Simulation summary

crystal; space group; case; theory; remark; result; experiment
orthorhombic AgTeS₂; #31; under 3 GPa pressure; HSE; -; density of states within about 0.2 eV of the Fermi level 0.123 states/eV per atom; -
AuNi4; Immm; -; r²SCAN; -; "density of states within about 0.2 eV of the Fermi level 1.217 states/eV per atom; spin polarisation near the Fermi level -73.88 %; largest spin moment on one atom 0.769 μB"; -
tetragonal Co₄Pd₅In; #123; -; r²SCAN; -; "density of states within about 0.2 eV of the Fermi level 0.859 states/eV per atom; spin polarisation near the Fermi level -72.70 %; shear modulus (Hill average) 61.20 GPa; Young's modulus (Hill average) 163.5 GPa; elastic constant C11 241.1 GPa; elastic constant C12 105.3 GPa"; -
Fe3Pd2Ni; C2/m; at 9 GPa; HSE12s; -; "density of states within about 0.2 eV of the Fermi level 0.350 states/eV per atom; spin polarisation near the Fermi level -46.09 %; largest spin moment on one atom 3.446 μB"; -
1T-NbS₂; -; +2% [112̄0] uniaxial strain; LDA (VWN); -; "density of states within about 0.2 eV of the Fermi level 0.634 states/eV per atom; mean Fermi velocity 4.314 10⁵ m/s"; -
tetragonal NiCu₆Zn; #123; ε_biax = -0.75% in the (001) plane; BLYP; -; density of states within about 0.2 eV of the Fermi level 0.350 states/eV per atom; -
orthorhombic RuPt₂NiAl₄; #65; -; WC; -; density of states within about 0.2 eV of the Fermi level 0.341 states/eV per atom; -
tetragonal YRhC; #131; -; HSE; -; density of states within about 0.2 eV of the Fermi level 0.395 states/eV per atom; -
cubic Ru₇Co; #225; ε_biax = +0.8% in the (001) plane; DFT-LDA; -; "density of states within about 0.2 eV of the Fermi level 1.041 states/eV per atom; energy relative to the unstrained cell 2.810 meV/atom; mean in-plane stress, positive in tension 4.514 GPa"; -
trigonal PdPt₂NiGe₂; #156; -1.5% [11̄00] uniaxial strain; DFT-LDA; -; density of states within about 0.2 eV of the Fermi level 0.371 states/eV per atom; -
tetragonal Nb₈Au; #139; ε_biax = +2% in the (001) plane; HSE; -; "density of states within about 0.2 eV of the Fermi level 0.689 states/eV per atom; energy relative to the unstrained cell 11.13 meV/atom; mean in-plane stress, positive in tension 4.811 GPa"; -
tetragonal TiCo₂Sn; #123; -; r²SCAN; -; "density of states within about 0.2 eV of the Fermi level 0.199 states/eV per atom; mean Fermi velocity 5.509 10⁵ m/s; spin polarisation near the Fermi level 77.95 %; largest spin moment on one atom 1.292 μB"; TiCo2Sn (Fm-3m): ordered moment = 1.03 μB (for Co, Moment per Co)
tetragonal Mg₆LaSc; #123; -; LAK; -; density of states within about 0.2 eV of the Fermi level 0.474 states/eV per atom; -
Co3Ni7; Amm2; +2% uniaxial strain along [100]; GGA-PBEsol; -; "density of states within about 0.2 eV of the Fermi level 1.284 states/eV per atom; spin polarisation near the Fermi level -75.90 %; largest spin moment on one atom 1.700 μB; energy relative to the unstrained cell 2.371 meV/atom; uniaxial stress, positive in tension 3.887 GPa"; -
RhAu8; I4/mmm; +3% uniaxial strain along [001], other dimensions held; SOGGA; -; "density of states within about 0.2 eV of the Fermi level 0.489 states/eV per atom; energy relative to the unstrained cell 8.741 meV/atom; uniaxial stress, positive in tension 5.796 GPa"; -
hexagonal PtTe₂; #186; -; r2SCAN+rVV10; -; density of states within about 0.2 eV of the Fermi level 0.316 states/eV per atom; -
Sc2TiP3; P-3m1; -; GGA-PBEsol; -; density of states within about 0.2 eV of the Fermi level 0.363 states/eV per atom; -
C40 TiSi₂; #180; +1.5% [11̄00] uniaxial strain; GGA-PBEsol; -; "density of states within about 0.2 eV of the Fermi level 0.404 states/eV per atom; energy relative to the unstrained cell 3.082 meV/atom; uniaxial stress, positive in tension 4.624 GPa"; -
cubic MoCu₃; #225; -; GGA-PBEsol; -; "density of states within about 0.2 eV of the Fermi level 0.775 states/eV per atom; mean Fermi velocity 2.544 10⁵ m/s"; -
tetragonal CuNi₂Sn; #123; -; TASK; -; "density of states within about 0.2 eV of the Fermi level 0.455 states/eV per atom; mean Fermi velocity 5.642 10⁵ m/s"; -
monoclinic CuNbS₃; #11; -; DFT-LDA; -; density of states within about 0.2 eV of the Fermi level 0.190 states/eV per atom; -
Mg4HgTe5; R-3m; at 2 GPa; HSE; -; density of states within about 0.2 eV of the Fermi level 0.109 states/eV per atom; -
Mg2Ge3; Pnnm; -; r²SCAN; -; density of states within about 0.2 eV of the Fermi level 0.308 states/eV per atom; -
ζ′-Au₅Sn; -; -; HISS+SOC; doubtful: the k-mesh, or the interpolation on it, may be too coarse; density of states within about 0.2 eV of the Fermi level 0.218 states/eV per atom; -
tetragonal LaAu₄Ge₃; #123; -; BLYP; -; density of states within about 0.2 eV of the Fermi level 0.414 states/eV per atom; -
tetragonal Mo₂Cu₃; #129; -; HSE; -; density of states within about 0.2 eV of the Fermi level 0.470 states/eV per atom; -
trigonal TlRuCrO₆; #149; -; r²SCAN; doubtful: the cells may be in different spin or electronic states, so their differences needn't come from the stated change; "density of states within about 0.2 eV of the Fermi level 0.516 states/eV per atom; spin polarisation near the Fermi level 81.83 %"; -
tetragonal FeIr₈; #139; -; r²SCAN; -; "density of states within about 0.2 eV of the Fermi level 0.887 states/eV per atom; spin polarisation near the Fermi level 13.43 %; shear modulus (Hill average) 204.7 GPa; Young's modulus (Hill average) 512.0 GPa; elastic constant C11 641.0 GPa; elastic constant C12 150.5 GPa"; -
tetragonal Zr₃Ru₂Pt; #123; ε_biax = +3% in the (001) plane; GGA-PBEsol; -; "density of states within about 0.2 eV of the Fermi level 0.893 states/eV per atom; mean in-plane stress, positive in tension 3.532 GPa"; -
TaCo2Al5; I4/mmm; -; r2SCAN+rVV10; -; density of states within about 0.2 eV of the Fermi level 0.155 states/eV per atom; -
tetragonal BaMg₂Cu₃; #123; -; HSE; -; density of states within about 0.2 eV of the Fermi level 0.345 states/eV per atom; -
orthorhombic FeGaAl; #47; -; rMS-RPBEl; -; "density of states within about 0.2 eV of the Fermi level 0.520 states/eV per atom; mean Fermi velocity 4.759 10⁵ m/s; spin polarisation near the Fermi level -31.25 %; largest spin moment on one atom 0.718 μB"; -